{"compound": "CdCa₂I₆", "space_group": "P-31m, trigonal", "system": "isolated sheet, 2 layers", "method": "r2SCAN+D3(BJ)", "cleavage energy Ecl [J m-2]": 0.18}
{"compound": "Ag₂RhSr₄", "space_group": "C2/m, monoclinic", "method": "DFT (PBEsol)", "mean atomic volume [Å³ per atom]": 32.1}
{"compound": "C38-type manganese aluminum germanide", "method": "DFT (PBEsol)", "mean atomic volume [Å³ per atom]": 14.4, "lab value": "volume 15.15 Å³/atom (diffraction)"}
{"compound": "CuGe₂As₃(010) slab", "space_group": "Imm2, orthorhombic", "system": "5.9 Å film", "method": "DFT (PBEsol)", "surface energy [J m-2]": 0.65}